Calculated properties

formula; symmetry; case; theory; remark; calculated band gap [eV]; experimental value
2H-copper indium oxide; -; +1.6% biaxial strain in the (11-20) plane, other dimensions held; DFT (LDA); doubtful: the gap is so narrow that the bands may be crossed or inverted; 0.05; -
Fe3GaO6; R3; -0.5% biaxial strain in the (0001) plane; DFT (LDA); -; 0.33; -
Mg2Cd2HgS5; R3m; -2.25% uniaxial strain along [0001]; DFT-HSE06; -; 1.97; -
BaSrZr2O6; Cmcm; +1.6% biaxial strain in the (001) plane, other dimensions held; HSE06@PBE; -; 5.21; -
β-silicon carbide; -; -; TPSS; -; 1.31; band gap 2.39 eV (cubic, 300 K)
WTiO4; Cmmm; +3% biaxial strain in the (010) plane; DFT (LDA); -; 0.00; -
Cu2GaAlO4; P-3m1; -; GW (G0W0 from PBE); -; 2.33; CuAl0.5Ga0.5O2 (alloy, R-3m): band gap 2.84 eV (optical absorption)
cuprite copper(I) oxide; -; -; DFT-HSE06; -; 1.96; band gap 2.1 eV (298 K)